First-principles data

r2SCAN gives Br1 Cl2 In1 Rb2 (Immm) a formation energy from the elements of -1.7 eV atom⁻¹.
In the lab, Cr2 O3 (R-3c) shows a formation enthalpy of -272.4 kcal/mol (eskolaite, 298 K). r2SCAN+U+rVV10 predicts that Cr2 O3 (R-3c) has a formation energy from the elements of -2.4 eV atom⁻¹.
vdW-DF3-opt2 gives Cl2 F4 O1 (C2) a formation energy from the elements of -0.5 eV atom⁻¹.
r2SCAN gives Cl2 I1 K1 (R-3m) a formation energy from the elements of -1.2 eV atom⁻¹.
r2SCAN predicts that Cs2NaLuF6 (Fm-3m) has a formation energy from the elements of -3.6 eV atom⁻¹.
r2SCAN+rVV10 gives B2 Lu1 Rh3 (P6/mmm) a formation energy from the elements of -0.8 eV atom⁻¹.
r2SCAN gives H4 Ta1 Ti1 (Pmmn) a formation energy from the elements of -0.3 eV atom⁻¹.
PBEsol predicts that H2 O4 Rb1 Ta1 (P31m) has a formation energy from the elements of -2.1 eV atom⁻¹.
r2SCAN gives Li5TaO5 (C2/m) a formation energy from the elements of -2.5 eV atom⁻¹.
In experiments on Li2 Te1 (Fm-3m), the formation enthalpy is -355.64 kJ/mol, or -1.2287 eV/atom (298.15 K). r2SCAN gives Li2 Te1 (P-43m) a formation energy from the elements of -1.1 eV atom⁻¹.
Measurements on CdF2 (Fm-3m) find a formation enthalpy of -700 kJ/mol (298 K, thermochemical tables). r2SCAN+rVV10 gives fluorite CdF2 (Fm-3m) a formation energy from the elements of -2.5 eV atom⁻¹.
As measured, KNbO3 (orthorhombic perovskite, Amm2) has a formation enthalpy of -1336 kJ/mol, or -2.769 eV/atom (powder, 298 K, oxide melt solution calorimetry with thermochemical cycle). r2SCAN gives KNbO3 (Pm-3m) a formation energy from the elements of -2.8 eV atom⁻¹.
r2SCAN+rVV10 predicts that Ca3GeSe4 (Pmn21) has a formation energy from the elements of -1.8 eV atom⁻¹.
PBEsol predicts that P5 Si3 (Pm-3m) has a formation energy from the elements of -0.1 eV atom⁻¹.
r2SCAN predicts that Rb2KInF6 (I4/m) has a formation energy from the elements of -3.0 eV atom⁻¹.
HSE06 gives In1 O3 Ta1 (R-3) a formation energy from the elements of -2.3 eV atom⁻¹.
PBEsol predicts that C1 Ta2 Zn1 (P6₃/mmc) has a formation energy from the elements of -0.4 eV atom⁻¹.
r2SCAN predicts that SrCu2Al (R-3m) has a formation energy from the elements of -0.3 eV atom⁻¹.
r2SCAN+rVV10 gives K2 S4 Ta1 Tl1 (P2₁) (no spin) a formation energy from the elements of -1.2 eV atom⁻¹.
r2SCAN gives Ca1 Cs2 H6 Sn1 (Amm2) a formation energy from the elements of -0.3 eV atom⁻¹.
r2SCAN+rVV10 gives Ca1 Pb2 Po3 (P-3m1) a formation energy from the elements of -0.7 eV atom⁻¹.
r2SCAN predicts that N2 Na1 Nb1 (Cm) has a formation energy from the elements of -1.0 eV atom⁻¹.
PBEsol gives Al1 Nb1 W2 (P4₂/mmc) a formation energy from the elements of -0.1 eV atom⁻¹.
r2SCAN+rVV10 predicts that CaMgBiAs (I4/mmm) has a formation energy from the elements of -0.8 eV atom⁻¹.